LDA gives CdHg2Zn2S5 [Imm2] an electron band mass of 0.06 m_e.

PBE predicts that ZrHf3O8 [P-4m2] (remark: doubtful: it includes the strain energy of another functional's geometry) has a formation energy of -3.41 eV atom⁻¹.

LDA predicts that MoW [Cmmm] (+1% biaxial strain parallel to (001)) has a cell volume per atom of 15.5 Å³/atom.

RPBE predicts that Ti2CoNiSi2 [P21/m] (remark: doubtful: the average over energy may be far from the value at the Fermi level itself, and can even change the other way) has a density of electronic states g(E) within roughly 0.4 eV on either side of the Fermi level of 0.723 states/eV per atom.

HSE06 gives Zr2CS2 [I4/mmm] a calculated E_gap of 0.00 eV.

r²SCAN gives RuNiSi2 [P21] (remark: doubtful: it includes the strain energy of another functional's geometry) a formation energy of -0.58 eV atom⁻¹.

PBEsol gives a 2D slab of tungsten(IV) telluride (uniaxial ε = +1.5% along the shortest lattice translation) a calculated E_gap of 1.13 eV.

r²SCAN predicts that Zn7MnGe4O16 [P-1] has a magnetization M of 0.18 μB/atom.

r²SCAN predicts that FeB-type TiSi [Pnma] (+3% biaxial strain in the (001) plane, other dimensions held) has a calculated E_gap of 0.00 eV. Experiment gives unstrained TiSi (Pnma) a band gap of 0 eV (metallic, no gap).

LDA predicts that Pd2CaSi2 [I4/mmm] (under an applied pressure of 6 GPa) has a unit-cell parameter a of 4.049 Å, a c-axis lattice parameter of 9.689 Å, a density of 6.463 g cm⁻³, an average distance from each atom to its closest neighbor of 2.493 Å and an average distance from the Pd site to its 8 nearest neighbors of 2.627 Å. Experiment gives Pd2CaSi2 (I4/mmm) at ambient pressure a = 4.22, c = 9.77 Å.

PET-OMAD-S (machine-learned potential) predicts that SrLaCuO4 [Cmmm] has a cell volume per atom of 13.1 Å³/atom.

PBEsol gives Zn4SeTe3 [I-42m] a cell volume per atom of 26.4 Å³/atom.

GFN1-xTB (tight binding) predicts that WNb6 [Fmmm] (-2.4% uniaxial strain along [100]) has a cell volume per atom of 18.4 Å³/atom.

B3PW91 gives Al3SbAs2 [P3m1] (-1.5% biaxial strain parallel to (0001)) a calculated E_gap of 1.79 eV.

PBEsol gives RuHfSr2O6 [P4/mmm] (remark: doubtful) a formation energy of -2.60 eV atom⁻¹.

SevenNet-0+D3(BJ) (machine-learned potential) gives Zr3HfS2Se6 [Pm] (under uniaxial strain of +1.5% in the [010] direction) an E(ε) − E(0) of 1.344 meV per atom and a uniaxial stress σ (positive in tension) of 1.201 GPa.

HSE06@PBE gives Li2K2TeSe3 [P3m1] (under an applied pressure of 0.5 GPa) a calculated E_gap of 1.26 eV.

PET-MAD-S 1.6 (machine-learned potential) gives Pb5STe4 [I4/mmm] a K0 of 40 GPa.

PBEsol gives VTa3C4 [P21/m] a shortest center-to-vertex distance in the C coordination polyhedron of 2.092 Å and a maximum first-shell C–neighbour separation r_max of 2.246 Å.

PET-OMAD-S (machine-learned potential) predicts that SnHfGe4Si2O16 [Cm] (-3% biaxial strain parallel to (100)) has an E(ε) − E(0) of 28.89 meV per atom and a direction-averaged in-plane stress σip (positive for tension) of -16.07 GPa.

SevenNet-0 (machine-learned potential) gives Pb2HfTiO6 [Fm-3m] (+2.4% uniaxial strain along [110]) a cell volume per atom of 13.5 Å³/atom.

TPSS gives Zr2Al4C5 [R-3m] (-0.75% biaxial strain parallel to (0001)) a density of electronic states g(E) within roughly 0.4 eV on either side of the Fermi level of 0.172 states/eV per atom.

PBEsol gives Pb3BPO3 [P63/mmc] (remark: without LO-TO splitting) a maximum zone-center phonon frequency (no LO-TO splitting) of 1185 cm^-1.

SevenNet-0 (machine-learned potential) predicts that HfTaC2 [P2/m] (+1.2% uniaxial strain along [100]) has a cell volume per atom of 11.9 Å³/atom.

PET-OMAD-S (machine-learned potential) gives In5P2As3 [R3m] a formation energy of -0.19 eV atom⁻¹.

PBEsol gives MoW2 [P-3m1] (-0.75% biaxial strain parallel to (0001)) a unit-cell parameter a of 4.417 Å, a c-axis lattice parameter of 2.743 Å, a density of 16.61 g cm⁻³, an average distance from each atom to its closest neighbor of 2.707 Å, a shortest center-to-vertex distance in the Mo coordination polyhedron of 2.707 Å and a maximum first-shell Mo–neighbour separation r_max of 2.743 Å.

PBEsol gives TiHfSe4 [Pc] an elastic-constant Debye temperature TD of 245.7 K.

PBE gives Ag5Pb2O6 [P-31m] (-1% biaxial strain in the (11-20) plane) a cell volume per atom of 15.8 Å³/atom. Measurements on unstrained Ag5Pb2O6 (P-31m) find a volume of 15.13 Å³/atom (diffraction).

PET-MAD-S 1.6 (machine-learned potential) predicts that AlGa4As4Sb [Imm2] (under uniaxial strain of -2.4% in the [001] direction) has an E(ε) − E(0) of 3.017 meV per atom and a uniaxial stress σ (positive in tension) of -1.635 GPa.

PBEsol predicts that cubic lead hafnium oxide (under an applied pressure of 6 GPa) has an electron band mass of 0.26 m_e.

PW91 predicts that PdPtFe2 [P4/mmm] (spin-unpolarized) (remark: doubtful: it includes the strain energy of another functional's geometry) has a relative energy vs. the run started from ferromagnetic order of 765.4 meV per Fe atom.

MACE-MPA-0 (machine-learned potential) gives Hf2GeO6 [Immm] a minimum optical phonon frequency ω_min at the Γ point (imaginary modes negative) of -221.4 cm^-1.